Computed values

Au-Pd compound AuPd (P6_3/mmc) by DFT (PBEsol) => calculated band gap 0.0 eV
Ca2SbTaO6 (I4/m), pressurized to 6 GPa by DFT (PBE) => calculated band gap 1.5 eV
WMoIrAg (Pmm2) by DFT-LDA => calculated band gap 0.0 eV
cadmium nickel oxide (CdNi2O4) (Fd-3m), biaxially strained by -0.75% in the (110) plane by DFT (PBEsol) => calculated band gap 0.0 eV
wurtzite AlSb by HSEsol => calculated band gap 1.6 eV; vs experiment: AlSb (F-43m): band gap = 1.63 eV (300 K)
InFeSeTe (P3m1) by DFT-LDA => calculated band gap 0.0 eV
indium gallium oxide (InGa3O6) (Cm), biaxially strained by +4.5% in the (001) plane by HSE06@PBE => calculated band gap 2.6 eV; vs experiment: (In0.25Ga0.75)2O3 (alloy): band gap = 4.55 eV (film)
GeBiSbTe4, two-dimensional (2D) nanosheet, strained +1.2% along both in-plane axes by HSE06 hybrid DFT => calculated band gap 0.5 eV
PbFCl (P6_3/mmc), +1% [0001] uniaxial strain, lateral dimensions fixed by HSE06 hybrid DFT => calculated band gap 4.6 eV; vs experiment: unstrained PbFCl (P4/nmm): band gap = 5.2 eV (single crystal, reflection spectroscopy)
HfTi3C4 (C2/m) by r2SCAN meta-GGA => calculated band gap 0.0 eV
titanium tantalum oxide (TiTaO4) (P-42_1m), -2.25% biaxial strain parallel to (001), zero out-of-plane strain by r2SCAN meta-GGA (remark: doubtful: the gap is so narrow that the bands may be crossed or inverted) => calculated band gap 0.1 eV
layered CoLiO2 by GW (G0W0@PBE) => calculated band gap 1.9 eV
WMoO6 (P4mm), +1% biaxial strain in the (001) plane by DFT (PBEsol) (remark: doubtful: the gap is so narrow that the bands may be crossed or inverted) => calculated band gap 0.1 eV
1T-PtSe2 (P-3m1), +2.4% [1-100] uniaxial strain, lateral dimensions fixed by PBE+D3(BJ) => calculated band gap 0.0 eV; vs experiment: PtSe2 (1T, P-3m1): band gap = 0.62 eV (film, bilayer, scanning tunneling spectroscopy)
hafnium zirconium oxide (HfZr3O8) (Pmm2) by DFT (PBEsol) => calculated band gap 4.0 eV
zirconium hafnium titanium oxide (ZrHf2TiO8) (C222) by HSE06 hybrid DFT => calculated band gap 4.5 eV